Simulation summary

| crystal | symmetry | functional | formation energy per atom [eV per atom] | lab value |
|---|---|---|---|---|
| Pd2Al | Pnma | PBE+D3 | -0.84 | - |
| chalcopyrite silver aluminum telluride | - | BLYP | -0.51 | - |
| B1 cesium fluoride | - | vdW-DF3-opt2 | -2.81 | formation enthalpy = -554.7 kJ/mol, or -2.875 eV/atom (B1, 298.15 K) |
| Cs2W3O12Te | P63 | rev-vdW-DF2 | -2.16 | - |
| orthorhombic silver niobate | Pbcm | revTPSS | -1.82 | - |
| B2 GaRu | - | RPBE | -0.26 | formation enthalpy = -70.8 kJ/mol (give or take 0.024, by direct synthesis calorimetry) |
| strontium cadmium antimonide (SrCd2Sb2) | P-3m1 | HSE06, corrected for spin-orbit coupling | -0.62 | - |
| YbPO4 | I41/amd | r2SCAN meta-GGA | -3.08 | formation enthalpy = -3.346 eV/atom (powder, 298 K, oxide-melt drop solution calorimetry) |
| antiferroelectric orthorhombic sodium niobate | Pbcm | RPBE | -2.36 | formation enthalpy = -1325 kJ/mol (rhombic, 298 K) |
| monoclinic tungsten trioxide | P21/c | DFT (PBE) | -2.17 | formation enthalpy = -842.9 kJ/mol |
| NaGe3P3 | Pmc21 | DFT (PBE) | -0.19 | - |
| CrCl2 | Pnnm | HSE06 hybrid DFT | -1.48 | formation enthalpy = -395.2 kJ/mol (298 K) |
| beta-germanium disulfide | - | rev-vdW-DF2 | -0.33 | formation enthalpy = -125 kJ/mol, or -0.431 eV per atom (at 298 K, by fluorine bomb calorimetry) |
| La-Rh compound LaRh | Cmcm | r2SCANh | -0.85 | formation enthalpy = -0.584 eV/atom (298 K, high temperature calorimetry) |
| MnP-type IrSi | Pnma | revPBE+D3 | -0.79 | formation enthalpy = -127.6 kJ/mol (powder, high-temperature mixing calorimetry) |
| sulvanite Cu3NbS4 | P-43m | r2SCAN-L | -0.68 | - |